Within DFT (PBEsol), GaAl2As3 [I-4m2] (fixed GaAl2P3 cell) is found to have a calculated band gap of 1.10 eV.
Experimentally, SiS2 (I-42d) has a volume of 21.34 Å³/atom (diffraction). tetragonal SiS2 [I-42d] was studied in DFT (r2SCAN), where its volume equals 22.4 Å³/atom.